Computed values

According to PBE+D3+SOC, trigonal Ga2PAs (space group P3m1) (ε_[0001] = +1.6%, uniaxial) has a computed electronic band gap of 0.82 eV. In the lab, unstrained Ga2PAs (alloy, F-43m) shows a band gap of 2.0 eV (300 K).
According to LDA, Hf2Ti7 (space group Amm2) (+3% uniaxial strain along [100]) has a cell length a of 2.934 Å, a cell length b of 13.51 Å, a lattice parameter c of 7.845 Å, a mass density of 7.392 g/cm^3, an avg. NN distance rNN of 2.657 Å and a shortest Hf–neighbor distance in the first coordination shell of 2.587 Å.
According to PET-OMAD-S+D3(BJ) (machine-learned potential), cubic NaI (space group Fm-3m) (+0.5% (111) biaxial strain) has a strain energy per atom of 0.121 meV per atom and an average in-plane normal stress (+ tensile, − compressive) of 0.133 GPa.
According to PBEsol, trigonal Cd2BaCSe (space group P3m1) (+2% biaxial strain in (0001), no Poisson relaxation) has a strain energy per atom of 6.940 meV per atom and an average in-plane normal stress (+ tensile, − compressive) of 2.372 GPa.
According to PBEsol, orthorhombic Ta2O5 (space group Pbam) has a harmonic average of the effective mass of holes over crystal directions of 4.907 m_0.
According to PBE+D4, trigonal MgCdSSe (space group P3m1) (ε_[1-100] = +0.5%, uniaxial) has a harmonic average of the effective mass of holes over crystal directions of 0.422 m_0.
According to LDA, rutile-type ZnF2 has a computed electronic band gap of 3.16 eV. In the lab, it shows a band gap of 7.0 eV.
At the PBE level, rock salt BaO shows an average electronic part of the relative permittivity of 4.176, a directionally averaged long-wavelength refractive index of 2.044 and a linear birefringence (e-ray index minus o-ray index) of 0.000. Experimentally, it has an electronic permittivity of 3.9 (from n squared) and a refractive index of 1.98 (at 589.3 nm, 293 K).
According to PBE, monoclinic In4NPAs2 (space group Pm) (ε_[010] = -1.2%, uniaxial) has a d_max from In to its first coordination shell of 2.644 Å and a ⟨ε⊥⟩ of 0.315 %.
At the rigid-ion Morse (force field) level, cubic TiSnBa2O6 (space group Fm-3m) (+1% (001) biaxial strain) shows a V/N of 13.5 A^3/atom.
According to PBE, orthorhombic GeSb2S2Te2 (space group Imm2) has a formation energy per atom of -0.06 eV/atom.
According to SevenNet-0 (machine-learned potential), monoclinic ScYN2 (space group C2/m) (uniaxial strain ∥ [100]: +1.6%, transverse dimensions constant) has a lowest Γ-point phonon frequency excluding acoustic modes (imaginary reported as negative) of 137.7 cm⁻¹.
At the SevenNet-l3i5 (machine-learned potential) level, Cu2WO4 (space group Fd-3m) (remark: without LO-TO splitting) shows a top zone-centre optical mode of 824 cm⁻¹.
At the WC level, trigonal Mn2YbSb2 (space group P-3m1) (remark: doubtful: the average over energy may be far from the value at the Fermi level itself, and can even change the other way) shows a density of states within about 0.2 eV of the Fermi energy of 0.953 states/eV per atom.
At the WC level, tetragonal TiZrBa2O6 (space group P4/mmm) shows a computed Eg^dir of 2.003 eV.
According to PBE, rhombohedral Sn5Cu4Co10Cr (space group R-3m) has a cell length a of 4.214 Å and a lattice parameter c of 51.58 Å.
At the PBE0@PBE level, monoclinic Al2GaInO6 (space group Cm) (+0.75% (010) biaxial strain) shows a computed electronic band gap of 5.14 eV.
According to WC, rhombohedral NbBSi2 (space group R3m) has a density of states within about 0.2 eV of the Fermi energy of 0.405 states/eV per atom and a Fermi-surface average of vF of 5.395 10⁵ m/s.
According to PBE, hexagonal Ir6HfBaSi4 (space group P6/mmm) has a density of states within about 0.4 eV of the Fermi energy of 0.354 states/eV per atom.
At the r2SCAN level, trigonal GaInAs2 (space group P3m1) (-0.8% (0001) biaxial strain) shows a cell length a of 4.117 Å, a lattice parameter c of 13.78 Å, a mass density of 5.490 g/cm^3, an avg. NN distance rNN of 2.512 Å, a shortest In–neighbor distance in the first coordination shell of 2.580 Å and a d_max from In to its first coordination shell of 2.645 Å.
According to MACE-MPA-0+D3(BJ) (machine-learned potential), trigonal GaTlSSe (space group P3m1) has a lowest Γ-point phonon frequency excluding acoustic modes (imaginary reported as negative) of 17.93 cm⁻¹.
According to PBE+U, monoclinic Mn3Ba2O5 (space group C2/m) has a V/N of 15.5 A^3/atom.
According to r2SCAN, a sheet of SnZnS2 has an effective mass of electrons of 0.55 m_0.
At the r2SCAN level, trigonal Ta2HfC3 (space group P-3m1) shows a cell length a of 3.191 Å, a lattice parameter c of 15.68 Å, a mass density of 13.85 g/cm^3 and an avg. NN distance rNN of 2.249 Å.
At the LDA (VWN) level, rhombohedral Bi2STe2 (space group R3m) (4.5 GPa) shows a computed electronic band gap of 0.39 eV. In experiments on Bi2STe2 (R-3m) at ambient pressure, the band gap is 0.22 eV (polycrystal, from the Seebeck coefficient against temperature).
At the PBE level, tetragonal SnTiSr2O6 (space group P4/m) (-2.25% (110) biaxial strain) shows a V/N of 12.6 A^3/atom.
At the PBE level, PdO2 (space group P42/mnm) (at 8 GPa) shows a density of states within about 0.2 eV of the Fermi energy of 0.776 states/eV per atom.
At the PBEsol level, tetragonal TiZrN2 (space group P4/mmm) (+0.5% (110) biaxial strain) shows a density of states within about 0.2 eV of the Fermi energy of 0.409 states/eV per atom, a Fermi-surface average of vF of 7.426 10⁵ m/s, a strain energy per atom of 1.032 meV per atom and an average in-plane normal stress (+ tensile, − compressive) of 3.276 GPa.
According to rev-vdW-DF2, monoclinic Sn2ZnGeO4 (space group Cm) has a computed Eg^dir of 1.263 eV.
According to r2SCAN, rhombohedral RuLaSr2O6 (space group R-3) (remark: not the ground state) has a formation energy per atom of -2.63 eV/atom.
According to LDA, wurtzite ZnO (space group P63mc) (ε_[1-100] = +2%, uniaxial) has a ⟨ε⊥⟩ of -0.753 %.
According to PBEsol, monoclinic Ni2GeSi (space group P21) (+1% biaxial strain in (001), no Poisson relaxation) has an avg. NN distance rNN of 2.374 Å, a shortest Si–neighbor distance in the first coordination shell of 2.345 Å and a d_max from Si to its first coordination shell of 2.906 Å.